Computed values

LiAsSeS (Cc) / HSE06 / calculated energy band gap: 1.16 eV
K$_2$ZrSb$_2$O$_6$ (R$\bar{3}$m) / r2SCAN / formation energy: -2.13 eV per atom
calcium lutetium telluride (CaLu$_2$Te$_4$) (P2/m) / r²SCAN+rVV10 / electron density-of-states effective mass: 0.55 m_e / minimum directional electron effective mass: 0.22 m_e / heaviest principal electron mass: 2.71 m_e / energy of the next band above the CBM at the same k-point, relative to the CBM: 1.52 eV / hole DOS mass: 0.64 m_e / hole effective mass in the lightest direction: 0.33 m_e
barium germanide (BaGe) (Cmcm) / r²SCAN+rVV10 / highest plasma frequency ω$_p$ in any direction: 2.47 eV / plasma frequency anisotropy ω$_p$,max/ω$_p$,mid: 1.5
platinum vanadium sulfide (Pt$_3$V$_2$S$_8$) (Pbam) / r2SCAN / crystallographic density D$_x$: 6.26 g/cm3 / atomisation energy per atom: 4.57 eV per atom
yttrium ruthenium rhodium chloride (Y$_7$Ru$_2$Rh$_4$Cl$_2$) (I4/mmm), wavelength: 633, thickness: 10 / r²SCAN+rVV10 / plasma energy (minimum over polarisation directions): 0.26 eV / reflectivity at 633 nm: 43 % / localized surface plasmon resonance quality factor −ε$_1$/ε$_2$ at 633 nm: 0.10 / L*: 69 / red–green coordinate a*: 1 / b* color value (+ yellow, − blue): 7
InSeBr (Pmmn) / r²SCAN+rVV10 / formation energy: -0.81 eV per atom
intermetallic RhAuBi$_4$ (P4/mmm) / r2SCAN / formation energy: -0.09 eV per atom
pilsenite (Bi$_4$Te$_3$) (R$\bar{3}$m) / r²SCAN+D4 / cell volume per atom: 35.0 Å^3/atom; vs observed: volume = 34.22 Å³/atom (diffraction)
CdAlSbTe (Pmn2$_1$) / DD-r²SCANH with spin-orbit coupling / calculated energy band gap: 1.79 eV
LaPd2Ge2 (I4/mmm) / r2SCAN / net magnetic moment μ: 0.00 μB/atom
scandium tungsten oxide (Sc$_2$WO$_6$) (Pnma) / r2SCAN / static ε$_r$: 26.1
Ta2Be2Ge (P4/mbm), no spin / r2SCAN / crystallographic density D$_x$: 11.60 g/cm3 / atomisation energy per atom: 5.65 eV per atom / DOS at the Fermi level: 0.515 per eV per atom
GeNbS$_4$ (Pm) / r2SCAN / crystallographic density D$_x$: 3.47 g/cm3 / formation energy with respect to competing phases: 50 meV per atom / atomisation energy per atom: 4.45 eV per atom / DOS at the Fermi level: 0.35 per eV per atom
TlLuS2 (R-3m) / r²SCAN+rVV10 / formation energy: -1.69 eV per atom
Nb (Im-3m) / r2SCAN / modulus of rigidity (G): 21.7 GPa / tensile modulus: 62.4 GPa; vs observed: shear modulus = 37.5 GPa (bcc, polycrystal, 298 K, commercial purity), Young's modulus = 110 GPa (bcc, 294 K)
lead palladium fluoride (PbPdF$_6$) (R$\bar{3}$) / r2SCAN / crystallographic density D$_x$: 5.75 g/cm3 / formation energy with respect to competing phases: 16 meV per atom / atomisation energy per atom: 3.44 eV per atom
potassium sodium zinc phosphide (KNaZn$_2$P$_2$) (Pmma) / HSE06 / calculated energy band gap: 1.62 eV
BiCdO$_2$Cl (P2$_1$/m) / r2SCAN (remark: without LO-TO splitting) / highest phonon wavenumber at q = 0 (without LO–TO splitting): 566 cm⁻¹
sodium mercury tantalum fluoride (NaHg$_2$TaF$_8$) (P2/m) / HSE06 (remark: without LO-TO splitting) / highest phonon wavenumber at q = 0 (without LO–TO splitting): 698 cm⁻¹
yttrium technetium ruthenium silicide (Y$_3$TcRuSi$_3$) (Cmc2$_1$) / r2SCAN / crystallographic density D$_x$: 5.86 g/cm3 / formation energy with respect to competing phases: 2 meV per atom / atomisation energy per atom: 5.70 eV per atom / DOS at the Fermi level: 0.50 per eV per atom
TaICl$_6$ (C2) / rev-vdW-DF2 / net magnetic moment μ: 0.00 μB/atom
Th$_2$COF$_2$ (P$\bar{4}$m2) / HSE06 / formation energy: -2.96 eV per atom
LaTh$_3$C$_3$N (Pm$\bar{3}$m) / PBE / formation energy: -0.47 eV per atom